Calculated properties

K5Ti3O8 (P-1, triclinic) was studied in r2SCAN+U, where its cell volume per atom equals 21.4 Å^3/atom.
BaBOF3 (Cc) (start: r²SCAN) was studied in GW (G0W0 from r2SCAN), where its calculated bandgap energy equals 11.06 eV.
Within r2SCAN+U, NiHfCl6 (R-3, rhombohedral) is found to have a bulk modulus B_0 of 31 GPa.
CuTaS3 (Pnma) was studied in r2SCAN+rVV10, where its total magnetic moment per atom equals 0.00 μ_B/atom.
Within DFT-PBE, FeB (Cmcm, orthorhombic) is found to have a ρ_calc of 6.94 g/cm^3, a cohesive energy E_c of 5.96 eV/atom and a DOS at E_F of 0.78 per eV per atom. Experiment gives FeB (Pnma) a density of 6.75 g/cm³.
Within DFT-r2SCAN, Ba2PbWO6 (P2_1/c, monoclinic) is found to have a formation energy of -2.55 eV/atom.
Within DFT-r2SCAN, MoB (Pnma) is found to have a cell volume per atom of 10.3 Å^3/atom. Experiment gives MoB (I41/amd) a volume of 10.23 Å³/atom (diffraction).
Gd5Si2Sb2 (Cmce, orthorhombic) was studied in DFT-PBE, where its formation energy equals -0.94 eV/atom.